1. AlMn$_2$P$_2$ (space group #65): DFT-LDA density of states within about 0.2 eV of the Fermi energy 0.756 states/eV per atom, electron spin polarization in an energy window around E$_F$ -13.23 %, largest on-site spin moment 1.678 Bohr magnetons
2. Pb$_3$Si$_3$N$_8$ (space group #174): DFT (PBE) (remark: doubtful: the gap is so narrow that the bands may be crossed or inverted) calculated band gap 0.02 eV
3. ordered Mo$_{0.5}$W$_{0.5}$O$_3$ (space group #99), (001)-plane biaxial strain: -2.4%: DFT (PBE) lowest optical phonon frequency at Γ (imaginary shown as negative) -456.3 cm-1
4. Ga$_2$PbO$_4$ (space group #40): r2SCAN meta-GGA calculated minimum direct band gap 3.932 eV
5. ordered CdS$_{0.6}$Se$_{0.4}$ (space group #160), (0001)-plane biaxial strain: +1%: PET-MAD-S 1.6 (machine-learned potential) volume 27.0 Å³/atom
6. ordered Mg$_{0.875}$Zn$_{0.125}$O (space group #10): r2SCAN meta-GGA lattice parameter a 5.150 angstrom, lattice parameter b 2.975 angstrom, length of lattice vector c 9.862 angstrom, crystallographic density D$_x$ 4.057 g/cc, average nearest-neighbor distance ⟨d$_{NN}$⟩ 2.095 angstrom, β (conventional cell) 100.0 °
7. 2H-WS$_2$, uniaxial ε_[11$\bar{2}$0] = -2.25%, ε$_⊥$ = 0: r2SCAN+D3(BJ) average nearest-neighbor distance ⟨d$_{NN}$⟩ 2.391 angstrom, distance from sulfur to the closest atom in its first coordination shell 2.391 angstrom, longest S–X distance (X = first-shell neighbor) 2.407 angstrom
8. Nb8C5N (space group Cmmm), -0.5% biaxial strain in the (010) plane: PET-OMat-S (machine-learned potential) strain energy E$_s$ 1.075 meV per atom, average of the two in-plane principal stresses (tension taken as positive) -2.773 GPa
9. h-BN, under biaxial strain of -3% in the (0001) plane, other dimensions fixed: DFT-LDA calculated band gap 3.65 eV [measured: unstrained BN (hexagonal, P63/mmc): band gap = 5.9 eV (direct)]
10. KLi6BiO6 (space group R-3m): DFT (PBE) static relative permittivity 10.8
11. NbCo2Al (space group P4/mmm), on the lattice of MoCo2Al: DFT-LDA calculated band gap 0.00 eV
12. MnP-type FeAs (space group #62): WC magnetic moment per atom 0.00 Bohr magnetons per atom
13. VMgPI (space group #123): PET-OMat-S (machine-learned potential) Voigt–Reuss–Hill shear modulus 29.53 GPa, VRH Young's modulus 75.90 GPa, highest Gamma-point phonon wavenumber of the calculated cell 327.6 cm-1
14. InCu$_2$ScO$_4$ (space group #164): DFT (PBE) calculated minimum direct band gap 1.169 eV
15. Al$_6$ZnAgHf$_4$ (space group #12), +3% shear, axes [010] and [100]: MACE-MPA-0 (machine-learned potential) strain energy E$_s$ 4.057 meV per atom, tangential stress 2.480 GPa
16. VTiO$_4$ (space group #119), (110)-plane biaxial strain: -1.2%: DFT (PBEsol) magnetic moment per atom 0.15 Bohr magnetons per atom
17. CrN (space group P-6m2): PET-MAD-S 1.6 (machine-learned potential) stiffness matrix element C44 115.2 GPa, Voigt-Reuss-Hill Poisson ratio ν$_{VRH}$ 0.253, polycrystalline longitudinal sound velocity 8.412 km s⁻¹, transverse acoustic velocity v$_T$ in polycrystalline form 4.841 km s⁻¹, θ$_D$^el 797.1 K [measured: CrN (Fm-3m): Poisson's ratio = 0.22 (film)]
18. AlCuAuPt (space group #47), P = 9 GPa: DFT-LDA volume 13.4 Å³/atom
19. Nb2WRuO8 (space group Cmm2), +1% biaxial strain in the (001) plane: DFT (PBE) longest Ru–X distance (X = first-shell neighbor) 2.085 angstrom, lattice strain Δd/d$_0$ of the (001) planes -0.839 %
20. pyrochlore Ta$_2$Cd$_2$O$_7$, under uniaxial strain of +2% in the [110] direction: MACE-MPA-0 (machine-learned potential) strain energy E$_s$ 3.468 meV per atom, axial stress under uniaxial loading (tensile positive) 4.138 GPa
21. NbTiSr$_2$O$_6$ (space group #123), (100)-plane biaxial strain: +0.8%: DFT (PBE) volume 13.0 Å³/atom
22. VGe$_2$As, ultrathin sheet, biaxially strained in plane by +1%: DFT (PBEsol) density of states within about 0.2 eV of the Fermi energy 0.425 states/eV per atom, strain energy E$_s$ 0.945 meV per atom, average in-plane stress (tensile positive) 0.581 N/m
23. CdSnGe2O7 (space group C2): DFT (PBEsol) orientationally averaged effective hole mass (harmonic average) 2.452 m0
24. ordered Cd$_{0.25}$Zn$_{0.75}$Te (space group #156), under uniaxial strain of +0.5% in the [0001] direction: SevenNet-l3i5 (machine-learned potential) volume 31.4 Å³/atom
25. CuGe$_2$SnTe$_5$ (space group #156): optB88-vdW formation enthalpy -0.08 eV/atom
26. TiSnBa$_2$O$_6$ (space group #99): GLLB-SC calculated minimum direct band gap 5.106 eV
27. Cu2HgTiTe4 (space group I-42m): r2SCAN meta-GGA volume 29.0 Å³/atom
28. Sn$_2$Fe$_3$Mo$_3$ (space group #166): MACE-MPA-0 (machine-learned potential) Voigt–Reuss–Hill shear modulus 27.80 GPa, VRH Young's modulus 79.36 GPa, stiffness matrix element C11 243.5 GPa, stiffness matrix element C12 148.9 GPa, stiffness matrix element C13 143.0 GPa, stiffness matrix element C33 288.6 GPa
29. TaMoSe$_4$ (space group #187): rev-vdW-DF2 density of states within about 0.2 eV of the Fermi energy 0.437 states/eV per atom
30. FeAsS (space group #14), (100)-plane biaxial strain: -4.5%: r2SCAN meta-GGA (remark: doubtful) calculated minimum direct band gap 0.974 eV [measured: unstrained FeAsS (P21/c): band gap = 0.78 eV]
31. trigonal Cs$_3$Sb$_2$Cl$_9$ (space group #150): DFT-LDA (remark: doubtful: it includes the strain energy of another functional's geometry) formation enthalpy -1.61 eV/atom
32. Sc5In2N7 (space group C2/m): r2SCAN meta-GGA calculated minimum direct band gap 1.288 eV